DFT results

Calculations on LuScSe₂O₆F₂ (Pm) with PBEsol yield a ΔEf of -2.36 eV per atom.
Calculations on Ni₃PdTl₈ (Pm3̄m) with PBEsol yield a calculated energy gap of 0.00 eV.
Calculations on Hg2Cd2SeTe3 (Fmm2) with HISS yield a calculated energy gap of 0.91 eV.
Calculations on HgZn3TeSe3 (Pm) with PET-MAD-S 1.6 (machine-learned potential) yield a ΔEf of -0.64 eV per atom.
Calculations on Au₂RuBr₆ (R3̄) (on the lattice of Ag2RuBr6) with PBEsol yield a magnetic moment per atom of 0.08 Bohr magnetons per atom.
With PBEsol, we obtain for SrTi₂Ir₃ (P4/mmm) a lowest Γ-point phonon frequency excluding acoustic modes (imaginary reported as negative) of 63.67 1/cm.
With HSE06, we obtain for ordered ReS₀.₅Te₁.₅ (P3̄m1) a calculated energy gap of 0.00 eV.
With revTPSS, we obtain for bcc molybdenum (+1.6% biaxial strain in the (111) plane) a basal-plane resistivity scaling figure of merit (ρ0λ) of 6.213 10⁻¹⁶ Ω m², a ρλ along the c-axis of 6.275 10⁻¹⁶ Ω m² and a mean in-plane stress σ∥ (positive = tensile) of 7.188 GPa.
Calculations on ordered SrS₀.₈Se₀.₂ (C2/m) with PBEsol yield a transverse acoustic velocity vT in polycrystalline form of 2.910 km/s and a Debye temperature from elastic constants of 319.2 K.
Calculations on LiRbTe (F-43m) with WC yield a ΔEf of -0.86 eV per atom.
Calculations on Ag2NiGeS4 (I-4) with TM yield a calculated energy gap of 0.00 eV.
Calculations on CsRbLi₂SnSe₄ (P2) with r2SCAN+D3(BJ) yield an effective mass of electrons of 0.38 m_e.
With r²SCAN, we obtain for Ti₃Mo₃Ge₂Si (P6̄2m) a ΔEf of -0.55 eV per atom.
Calculations on BaPbSe₂ (P6₃/mmc) with HSE12+SOC yield a mean atomic volume of 32.6 Å³ per atom.
Calculations on Lu₂PbI₂ (R3̄m) with r2SCAN+D3(BJ) (remark: without LO-TO splitting) yield a top zone-centre optical mode of 142 1/cm.
Calculations on AgPdAu₆ (I4/mmm) with PET-MAD-S 1.6 (machine-learned potential) yield an elastic constant C44 of 33.06 GPa, an isotropic Poisson ratio (VRH) of 0.402, a vL (polycrystal) of 2.990 km/s, a transverse acoustic velocity vT in polycrystalline form of 1.212 km/s and a Debye temperature from elastic constants of 157.7 K.
With PBEsol, we obtain for Y2ZnGeN4 (I-4) a mean atomic volume of 14.3 Å³ per atom.
With rigid-ion Morse (force field), we obtain for zinc metasilicate (R32) (remark: without LO-TO splitting) a top zone-centre optical mode of 920 1/cm.
With sX-LDA, we obtain for HfZrPtSe₆ (P3m1) (-0.5% biaxial strain in the (0001) plane) (remark: doubtful: the gap is so narrow that the bands may be crossed or inverted) a calculated energy gap of 0.09 eV.
Calculations on ordered Mg₀.₇₅Zn₀.₂₅O (Cmmm) (+3.6% biaxial strain in the (001) plane) with WC yield a calculated minimum direct energy gap of 2.958 eV.
Calculations on Cu₂ZnI₄ (I4̄2m) (-1% uniaxial strain along [100]) with r²SCAN yield a static relative permittivity of 6.6.
Calculations on Cd₄SSe₂Te (P4̄m2) with WC (remark: without LO-TO splitting) yield a top zone-centre optical mode of 256 1/cm.
Calculations on fluorine (I4/m) with r2SCAN+D3(BJ) (remark: without LO-TO splitting) yield a top zone-centre optical mode of 1033 1/cm.
Calculations on Nb₂Ge₃ (I4/mmm) (on the lattice of W2Ge3) with r2SCAN+SOC yield a calculated energy gap of 0.00 eV.
With HISS, we obtain for Cs₂CaMgAs₂ (P4̄m2) a calculated energy gap of 2.13 eV.
Calculations on CaZnAsH (R3̄m) with r²SCAN yield an effective mass of electrons of 0.47 m_e.
With PBEsol, we obtain for Ba4Hf3SnO12 (P4/mmm) an effective mass of electrons of 0.58 m_e.
With PET-OMat-S (machine-learned potential), we obtain for NdInOSe₂ (P4/nmm) (at 3 GPa) a mean atomic volume of 21.9 Å³ per atom.
In the lab, unstrained V3Ir (Pm-3n) shows a volume of 13.70 Å³/atom (diffraction). Calculations on A15 V₃Ir (+3% uniaxial strain along [001]) with SevenNet-0 (machine-learned potential) yield a mean atomic volume of 13.7 Å³ per atom.
When CaAl2O4 (P21/c) is measured, the volume is 12.76 Å³/atom (diffraction). Calculations on calcium ferrite-type CaAl₂O₄ (Pnma) with r2SCAN+D3(BJ) yield a mean atomic volume of 9.3 Å³ per atom.
As measured, unstrained MgSe (zincblende, F-43m) has a band gap of 4.0 eV. Calculations on rock-salt magnesium selenide (Fm3̄m) (-1% biaxial strain in the (001) plane) with TASK yield a calculated minimum direct energy gap of 5.186 eV.
With PBEsol, we obtain for TiVCo₂As₂ (P4̄m2) an elastic constant C13 of 129.1 GPa, an elastic constant C33 of 290.4 GPa, an elastic constant C44 of 87.09 GPa, a maximum local spin moment of 0.903 Bohr magnetons, an isotropic Poisson ratio (VRH) of 0.298 and a vL (polycrystal) of 6.369 km/s.